Computed values

At the r²SCAN level, NaCuO (space group C2/m) shows a volume of 16.5 Å³ per atom. When NaCuO (I4/m) is measured, the volume is 15.31 Å³/atom (diffraction).
At the DD-r2SCANH with spin-orbit coupling level, Zr(TeO3)2 (space group P2_1/c) shows an excess of the least direct gap over the band gap by DD-r2SCANH of 0.00 eV.
According to r²SCAN, dilanthanum tritelluride (La2Te3) (space group Pnma) (carriers: electrons, per-atom: 0.1) has a superconducting temperature with 0.1 electrons per atom in r2SCAN of 0.0 K, a superconducting temperature by anisotropic theory with 0.1 electrons per atom in r2SCAN of 0.0 K, an electron-phonon coupling λ with 0.1 electrons per atom in r2SCAN of 0.24 and a logarithmic mean energy of the phonons that couple with 0.1 electrons per atom in r2SCAN of 11.1 meV.
At the r²SCAN level, Ba2WO5 (space group Pca2_1) shows a calculated band gap of 3.65 eV. In the lab, Ba2WO5 (Pnma) shows a band gap of 3.9 eV (powder, UV-vis diffuse reflectance).